At the hybrid DFT (HSE06) level, rhombohedral SnZnO₃ (R3̄c) shows a V/N of 11.4 Å³ per atom.

According to DFT-PBEsol, Ba2ZnAsBi (P21/m) has a V/N of 34.7 Å³ per atom.

At the SevenNet-l3i5 (machine-learned potential) level, hexagonal NbSe (P6̄m2) shows a V/N of 18.6 Å³ per atom.

According to PET-OMat-S (machine-learned potential), orthorhombic RbH₂OF (Pnma) has a V/N of 14.7 Å³ per atom.

According to OFR2, orthorhombic GaRhIr₅Mo (Pmmm) has a V/N of 14.1 Å³ per atom.

According to SevenNet-l3i5 (machine-learned potential), monoclinic Al₇Ni₅Pt₂ (P2/m) has a V/N of 12.9 Å³ per atom.

At the DFT (r2SCAN) level, tetragonal Sn₂RhIr₃Sc₆ (I4mm) shows a V/N of 18.8 Å³ per atom.

At the DFT-PBEsol level, tetragonal Ru₃Ta₂ (I4/mmm) shows a V/N of 15.3 Å³ per atom.

According to DFT-PBEsol, cubic InNiLi₂ (F4̄3m) has a V/N of 14.3 Å³ per atom.

According to DFT-PBEsol, tetragonal Ag₂BaGe₂ (I4/mmm) has a V/N of 22.1 Å³ per atom. As measured, it has a volume of 22.42 Å³/atom (diffraction).

According to rev-vdW-DF2, Pt3PdSe8 (R-3m) has a V/N of 22.9 Å³ per atom.

At the DFT-PBEsol level, BaCaZn (C2/m) shows a V/N of 36.6 Å³ per atom.

At the PET-OMat-S (machine-learned potential) level, tetragonal Ga₄Ti₂Dy (I4/mmm) shows a V/N of 17.8 Å³ per atom.

According to DFT-PBEsol, rhombohedral Ca₂AsI (R3̄m) has a V/N of 29.8 Å³ per atom. In the lab, Ca2AsI (R-3m) shows a volume of 31.10 Å³/atom (diffraction).

At the PET-OMat-S (machine-learned potential) level, monoclinic ordered YSi₁.₅Ge₁.₅ (C2/m) shows a V/N of 20.0 Å³ per atom.

According to MACE-MPA-0 (machine-learned potential), rhombohedral BiBaO₃ has a V/N of 17.2 Å³ per atom. Experimentally, it has a volume of 16.58 Å³/atom (diffraction).

At the optPBE-vdW level, Ag4CdHgSn2S4Se4 (P1) shows a V/N of 27.4 Å³ per atom.

According to PET-MAD-S 1.6+D3(BJ) (machine-learned potential), Sr2SiGeF2 (Cm) has a V/N of 20.1 Å³ per atom.

At the DFT (r2SCAN) level, tetragonal Nb₄TiC₄ (I4/m) shows a V/N of 12.3 Å³ per atom.

At the DFT-PBEsol level, rhombohedral Al₂Te₃ (R3̄) shows a V/N of 26.6 Å³ per atom.

At the DFT-PBEsol level, monoclinic CrCuBaTeS₂ (P2₁/m) shows a V/N of 22.3 Å³ per atom.

According to DFT (r2SCAN), rhombohedral Ni₈LaCaSr₂ (R3m) has a V/N of 16.1 Å³ per atom.

According to rVV10, monoclinic Sn₃TiS₂Se₆ (Cm) has a V/N of 25.3 Å³ per atom.

At the PET-OMat-S (machine-learned potential) level, A15 RhCr₃ (Pm3̄n) shows a V/N of 12.4 Å³ per atom.

At the PET-MAD-S 1.6 (machine-learned potential) level, cubic ReRa₂AgO₆ (Fm3̄m) shows a V/N of 15.8 Å³ per atom.

According to r²SCAN+rVV10, tetragonal MnBaPF (P4/nmm) has a V/N of 21.0 Å³ per atom. Measurements on it find a volume of 20.75 Å³/atom (293 K, diffraction).

At the r²SCAN+SOC level, tetragonal RhRuBaP₂ (I4̄m2) shows a V/N of 19.9 Å³ per atom.

At the DFT-PBEsol level, Ru3Co4Rh (Pmm2) shows a V/N of 11.9 Å³ per atom.

According to r²SCAN+D3(BJ), triclinic SnTiZrS₆ (P1) has a V/N of 21.8 Å³ per atom.

At the MACE-MPA-0 (machine-learned potential) level, tetragonal AlCo₄Ti₅ (P4/mmm) shows a V/N of 13.8 Å³ per atom.

At the hybrid DFT (HSE06) level, LaLuTa2N4O2 (Fmm2) shows a V/N of 12.5 Å³ per atom.

At the DFT (r2SCAN) level, triclinic Mg₂Hg₃CdO₆ (P1) shows a V/N of 15.3 Å³ per atom.